Computed values

Ge3Sn5 in I-42m was studied in r²SCAN, where its calculated VBM–CBM gap equals 0.00 eV.

The (010) surface of ZrNiGe in Pnma (7.7 Å film) was studied in HSE, where its calculated VBM–CBM gap equals 0.00 eV.

Within GGA-PBEsol, iron disilicide(101) surface in P4/mmm (7.1-Å-thick slab) is found to have a calculated VBM–CBM gap of 0.00 eV. As measured, bulk FeSi2 (beta (orthorhombic), Cmce) has a band gap of 0.81 eV (single crystal, 4 K, optical transmission).

RuPd₂NiGe₂ in P4₂/nmc was studied in HSE, where its calculated VBM–CBM gap equals 0.00 eV.